{"formula": "monoclinic Ti₄Sm₂BaO₁₂", "sg": "Pm", "xc": "r2SCAN+D4", "volume [Å³/atom]": 12.1}
{"formula": "Cu₁₂Sb₄S₁₃ tetrahedrite", "xc": "HSEsol", "volume [Å³/atom]": 18.6, "observed": "volume = 19.00 Å³/atom (295 K, diffraction)"}
{"formula": "pyrite-type ruthenium disulfide", "xc": "LAK", "volume [Å³/atom]": 15.7, "observed": "volume = 14.72 Å³/atom (diffraction)"}
{"formula": "wurtzite-derived Zn₂PN₃", "xc": "AM05", "volume [Å³/atom]": 10.4}
{"formula": "rhombohedral rubidium chlorate", "sg": "R3m", "xc": "DFT-r2SCAN", "volume [Å³/atom]": 17.3, "observed": "volume = 17.51 Å³/atom (diffraction)"}
{"formula": "B2 cesium auride", "xc": "r2SCAN+D3", "volume [Å³/atom]": 37.5, "observed": "volume = 38.60 Å³/atom (293 K, diffraction)"}
{"formula": "hexagonal AgYbGe", "sg": "P6̄2m", "xc": "DFT-PBEsol", "volume [Å³/atom]": 19.9, "observed": "volume = 19.81 Å³/atom (diffraction)"}
{"formula": "titanite-type CaSi₂O₅", "xc": "revPBE", "volume [Å³/atom]": 10.6, "observed": "volume = 10.00 Å³/atom (diffraction)"}
{"formula": "orthorhombic Cr₃B₄", "sg": "Immm", "xc": "HSEsol", "volume [Å³/atom]": 8.2, "observed": "volume = 8.20 Å³/atom (diffraction)"}
{"formula": "La4Ni3O10", "sg": "Cmce", "xc": "BEEF-vdW", "volume [Å³/atom]": 12.6, "observed": "volume = 12.16 Å³/atom (diffraction)"}
{"formula": "orthorhombic calcium stannate", "sg": "Pnma", "xc": "revPBE", "volume [Å³/atom]": 13.1, "observed": "volume = 12.42 Å³/atom (diffraction)"}
{"formula": "CsCl-type CsBr", "sg": "Pm-3m", "xc": "DFT (LDA)", "volume [Å³/atom]": 35.5}
{"formula": "Ta4AlC3", "sg": "P63/mmc", "xc": "RPBE", "volume [Å³/atom]": 13.0, "observed": "volume = 12.64 Å³/atom (293 K, diffraction)"}
{"formula": "Heusler GaHfNi₂", "xc": "DFT-PBE", "volume [Å³/atom]": 14.1, "observed": "volume = 13.81 Å³/atom (diffraction)"}
{"formula": "cubic hafnium(IV) nitride", "xc": "PBEsol, at 300 K with vibrations, on the crystal relaxed again in that", "volume [Å³/atom]": 10.6, "observed": "volume = 10.75 Å³/atom (diffraction)"}
{"formula": "hexagonal Pt₂B", "sg": "P6₃/mmc", "xc": "DFT-HSE06", "volume [Å³/atom]": 12.6}
{"formula": "otavite (cadmium carbonate)", "sg": "R3̄c", "xc": "r2SCAN, at 300 K with vibrations", "volume [Å³/atom]": 11.6, "observed": "volume = 11.39 Å³/atom (diffraction)"}
{"formula": "C15 Co₂Nb", "xc": "RPBE", "volume [Å³/atom]": 13.0, "observed": "volume = 12.95 Å³/atom (diffraction)"}
{"formula": "orthopyroxene-type manganese metagermanate", "xc": "r2SCAN+D4", "volume [Å³/atom]": 12.1, "observed": "volume = 12.20 Å³/atom (diffraction)"}
{"formula": "L21 AlZrNi₂", "xc": "MACE-MPA-0 (a learned potential that was trained on PBE), at its own relaxed structure and not DFT's", "volume [Å³/atom]": 14.4}
{"formula": "rhombohedral B4C", "sg": "R-3m", "xc": "MS2", "volume [Å³/atom]": 7.3}
{"formula": "C15 Ir₂Sc", "sg": "Fd3̄m", "xc": "optB88-vdW", "volume [Å³/atom]": 16.9, "observed": "volume = 16.53 Å³/atom (diffraction)"}
{"formula": "tetragonal Au₂Zr", "sg": "I4/mmm", "xc": "RPBE", "volume [Å³/atom]": 19.5}
{"formula": "hcp rhenium", "xc": "DFT-PBEsol", "volume [Å³/atom]": 14.6, "observed": "volume = 14.71 Å³/atom (diffraction)"}
{"formula": "cotunnite-type strontium hydride", "xc": "r2SCAN+rVV10", "volume [Å³/atom]": 14.6, "observed": "volume = 14.93 Å³/atom (293 K, diffraction)"}
{"formula": "infinite-layer NiLaO₂", "xc": "revPBE", "volume [Å³/atom]": 13.6}
{"formula": "orthorhombic Y-124", "sg": "Cmmm", "xc": "DFT-HSE06", "volume [Å³/atom]": 13.6, "observed": "volume = 13.42 Å³/atom (11 K, diffraction)"}
{"formula": "tetragonal AgTlTe₂", "sg": "I4̄m2", "xc": "HSE06+D3", "volume [Å³/atom]": 27.2, "observed": "volume = 29.23 Å³/atom (diffraction)"}
{"formula": "orthorhombic ZnErCsSe₃", "sg": "Cmcm", "xc": "LAK", "volume [Å³/atom]": 30.9, "observed": "volume = 29.45 Å³/atom (153 K, diffraction)"}
{"formula": "CrB-type niobium monoboride", "sg": "Cmcm", "xc": "DFT-r2SCAN", "volume [Å³/atom]": 11.4, "observed": "volume = 11.39 Å³/atom (diffraction)"}
{"formula": "orthorhombic CaAl₂Si₂O₇(OH)₂·H₂O", "sg": "Cmcm", "xc": "vdW-DF-cx", "volume [Å³/atom]": 8.9, "observed": "volume = 8.90 Å³/atom (diffraction)"}
{"formula": "monoclinic MnCoNiLi₃O₆", "sg": "C2", "xc": "r2SCAN+D4", "volume [Å³/atom]": 8.2}